At the PET-OMat-S+D3(BJ) (machine-learned potential) level, S7SeSn2V2 (No. 156) shows a lowest optical phonon frequency at Γ (imaginary shown as negative) of 20.01 cm⁻¹.
At the PET-OMat-S (machine-learned potential) level, CdMnS2 (No. 8) (-2.4% uniaxial strain parallel to [010]) shows an E(ε) − E(0) of 1.978 meV per atom and a uniaxial stress (+ tensile, − compressive) of -1.127 GPa.
At the PW91 level, BaCd2P2 (P-3m1) (remark: doubtful) shows a m_e* of 0.10 m0.
According to GGA-PBE, C54 Si2Ti (under biaxial strain of +2.25% in the (001) plane) has a density of states N(E) averaged over approximately E_F ± 0.2 eV of 0.372 states/eV per atom, an E(ε) − E(0) of 12.56 meV per atom and an average in-plane stress (tensile positive) of 6.173 GPa.
At the GGA-PBEsol level, LiNbO3 (C2/m) shows a volume per atom of 12 A^3/atom. When LiNbO3 (R3c) is measured, the volume is 10.55 Å³/atom (diffraction).
At the SevenNet-0 (machine-learned potential) level, MgO6Ta2 (No. 136) (-0.8% uniaxial strain parallel to [001]) shows a volume per atom of 12 A^3/atom. Measurements on unstrained MgO6Ta2 (P42/mnm) find a volume of 11.38 Å³/atom (diffraction).
According to DFT-LDA, epsilon-H2Ti (under biaxial strain of +0.5% in the (110) plane) has a volume per atom of 7 A^3/atom. In experiments on unstrained H2Ti (I4/mmm), the volume is 7.25 Å³/atom (diffraction).
According to r2SCAN meta-GGA, AlB5N6 (P-62m) (+1.5% uniaxial strain along [1-100]) (remark: doubtful) has a m_e* of 0.75 m0.
According to rev-vdW-DF2, Mo2N (I41/amd) (+1.5% uniaxial strain along [100], other dimensions held) has a density of states N(E) averaged over approximately E_F ± 0.2 eV of 0.641 states/eV per atom.
According to GGA-PBE, MnP-type AsV (under biaxial strain of +1% in the (010) plane) has a longest V–neighbour distance in the first coordination sphere of 3.082 Å and an out-of-plane strain normal to (010) of -0.951 %.
According to PET-OMat-S (machine-learned potential), In4PAs2Sb (Cm) has a lowest optical phonon frequency at Γ (imaginary shown as negative) of 37.07 cm⁻¹.
According to DFT-LDA, AlLiTe2 (No. 38) has a volume per atom of 25 A^3/atom.